YTlSeTe [No. 187] | GGA-PBEsol (remark: without LO-TO splitting) | top optical phonon 207 cm-1
α-cristobalite SiO2 | HSE06 hybrid DFT (remark: without LO-TO splitting) | top optical phonon 1224 cm-1; vs measured: highest zone-centre phonon 1196 cm⁻¹ (powder, infrared spectroscopy)
Pt2NiSn [No. 123] | r2SCAN meta-GGA (remark: without LO-TO splitting) | top optical phonon 195 cm-1
C4H5BrClN3 [No. 2] | rVV10 (remark: without LO-TO splitting) | top optical phonon 3389 cm-1